Experiment gives Ba5Nb4O15 (P-3m1) a static permittivity of 39 (powder, microwave resonator). According to DFT-PBE, Ba5Nb4O15 in P-3m1 has a static dielectric constant of 187. Experiment gives KBr (Fm-3m) a static permittivity of 4.88 (300 K). At the r2SCAN0 level, NaCl-type potassium bromide shows a static dielectric constant of 5. As measured, EuWO4 (I41/a) has a static permittivity of 7.3 (scheelite type, at 450 kHz). According to B3LYP, scheelite-type europium(II) tungstate has a static dielectric constant of 10. Experimentally, NaIO4 (I41/a) has a static permittivity of 6.3 (scheelite structure, polycrystal, 298 K). At the BLYP level, scheelite-type sodium periodate in I4_1/a, no. 88 shows a static dielectric constant of 12.